First-principles data

We ran r2SCAN+rVV10 on Pt5ZnAl2 in Cmmm and found that its shear modulus is 98 GPa and its Young's modulus is 258 GPa. We ran HSE06 on CuV16Si7O56 in R-3 and found that its calculated band gap is 0.00 eV. When antiperovskite Sc3InN in Pm-3m is calculated with r²SCAN, the density is 4.95 g/cm³, the energy above competing phases is -113 meV/atom, the cohesive energy is 5.13 eV/atom and the states at Fermi level is 0.47 per eV per atom. We ran r²SCAN on Mg4Nb2O9 in P-3c1 and found that its volume is 10.8 Å³/atom. In experiments on it, the volume is 10.79 Å³/atom (diffraction). When the (201) ScZr2Sb surface in P42/mmc is calculated with r²SCAN, the work function is 3.64 eV. We ran HSE06 on SiH2 in Cmcm and found that its formation energy is 0.02 eV/atom. We ran HSE06 on La3CuGeS7 in P63 and found that its calculated least direct gap is 2.93 eV and its calculated band gap with spin-orbit coupling is 2.69 eV. In experiments on it, the band gap is 2.57 eV (hexagonal, approximate). We ran r²SCAN on Nb2Cu3Sb4 in P63/mmc and found that its volume is 20.5 Å³/atom.